Simulation summary

half-Heusler ScNiSb [F-43m] | GW (G0W0@PBEsol) | calculated band gap: 0.6 eV [measured: band gap 0.38 eV (Arrhenius fit of resistivity)]